{"compound": "Ba3Au2Zn2P4", "space_group": "P-3m1", "method": "DFT (r2SCAN)", "volume per atom [A^3/atom]": 24.3}
{"compound": "Ca1 Zn1", "space_group": "Cmcm", "method": "DFT (PBEsol)", "volume per atom [A^3/atom]": 25.3}
{"compound": "Ba2 Ir1 O6 Pd1", "space_group": "Fm-3m", "method": "vdW-DF", "volume per atom [A^3/atom]": 14.7}
{"compound": "C4H11NO2Se", "space_group": "Pmn2_1", "system": "keeping the C4H11NO2S lattice", "method": "DSH", "calculated bandgap energy [eV]": 8.20}
{"compound": "As2 Ce1 Ru2", "space_group": "I4/mmm", "system": "(001) plane strained biaxially by +2%, remaining dimensions unchanged", "method": "DFT (PBEsol)", "total magnetic moment per atom [μ_B/atom]": 0.11, "experimental value": "unstrained As2 Ce1 Ru2 (I4/mmm): saturation moment per atom 0.234 μB (powder, in a saturating field, along c, 2 K, high-field magnetisation along the easy axis)"}
{"compound": "Nb2 Pd1", "space_group": "Fmmm", "method": "DFT (PBEsol)", "aggregate shear-wave velocity VS [km/s]": 2.635, "Debye characteristic temperature from elastic data [K]": 347.1}
{"compound": "Co3 Fe2 Pd2", "space_group": "R3m", "method": "DFT (PBEsol)", "formation enthalpy [eV atom⁻¹]": 0.09}
{"compound": "C7H8N4S", "space_group": "P2_1", "system": "-3% isotropic strain within the (001) plane", "method": "rVV10", "volume per atom [A^3/atom]": 9.6, "experimental value": "unstrained C7H8N4S (P21): volume 10.49 Å³/atom (296 K, diffraction)"}
{"compound": "Ba1 Ga6 Pd1", "space_group": "P4/mmm", "method": "optB88-vdW", "remark": "doubtful", "DOS near EF (about ±0.2 eV) [states/eV per atom]": 0.366}
{"compound": "C3 Ta1 W2 Zr1", "space_group": "R3m", "method": "PET-OMat-S (machine-learned potential)", "lowest ω_opt(Γ) (< 0 if imaginary) [1/cm]": 52.35}
{"compound": "As1 Br1 Sr2", "space_group": "R-3m", "system": "keeping the Sr2AsCl lattice", "method": "DFT (r2SCAN)", "harmonic mean of the directional hole effective masses [m_e]": 0.670, "shear modulus (VRH average) [GPa]": 23.13, "polycrystalline Young's modulus (Hill) [GPa]": 57.96, "C11 [GPa]": 76.30, "C12 [GPa]": 23.16}
{"compound": "La4 S7 Sb1", "space_group": "P-4m2", "method": "SevenNet-0 (machine-learned potential)", "lowest ω_opt(Γ) (< 0 if imaginary) [1/cm]": 17.37}
{"compound": "Al1 Ba3 Ga1 Sn2", "space_group": "Imm2", "method": "HISS+SOC", "calculated bandgap energy [eV]": 0.00}
{"compound": "Br4 Na2 Sn1", "space_group": "Cmmm", "method": "SCAN+rVV10", "calculated bandgap energy [eV]": 2.96}
{"compound": "Ag1 F2 Li1 Sr2 Te2", "space_group": "P-4m2", "method": "DFT (LDA)", "volume per atom [A^3/atom]": 20.7}
{"compound": "As2 Bi2 Hf3 Ti1", "space_group": "P-3m1", "system": "P-3m1 configuration, 0% heteroatomic pairs", "method": "PBEsol+DMFT", "calculated bandgap energy [eV]": 0.00}
{"compound": "Au4 Nb1", "space_group": "I4/mmm", "method": "rMS-RPBEl", "calculated bandgap energy [eV]": 0.00}
{"compound": "KTe", "space_group": "Pbam", "method": "MS0", "volume per atom [A^3/atom]": 36.9, "experimental value": "KTe (P63/mmc): volume 42.70 Å³/atom (diffraction)"}
{"compound": "Al2 Ga3 P2 Sb3", "space_group": "I-4m2", "method": "MACE-MPA-0 (machine-learned potential)", "remark": "without LO-TO splitting", "highest Γ-point phonon frequency [1/cm]": 373}
{"compound": "Al5 Ni4 Ru1", "space_group": "P4/mmm", "system": "uniaxial [001] strain of -0.75%", "method": "DFT (r2SCAN)", "average lateral strain [%]": 0.287}
{"compound": "C11H17NO3", "space_group": "P1", "method": "DFT (LDA)", "calculated bandgap energy [eV]": 4.13}
{"compound": "Pb2FeH6", "space_group": "Fm-3m", "method": "PET-OMat-S (machine-learned potential)", "remark": "without LO-TO splitting", "highest Γ-point phonon frequency [1/cm]": 1615}
{"compound": "delafossite AgAlO2", "space_group": "R-3m", "system": "uniaxial [11-20] strain of +0.75%", "method": "DFT (r2SCAN)", "median ħω of optical transitions [eV]": 5.381, "strain energy per atom [meV per atom]": 0.500, "tension-positive uniaxial stress [GPa]": 2.131}
{"compound": "Cl4 Li1 Lu1", "space_group": "I4_1/a", "system": "+1.2% isotropic strain within the (100) plane", "method": "DFT (PBEsol)", "strain energy per atom [meV per atom]": 0.948, "average of the two in-plane principal stresses (tension taken as positive) [GPa]": 0.811}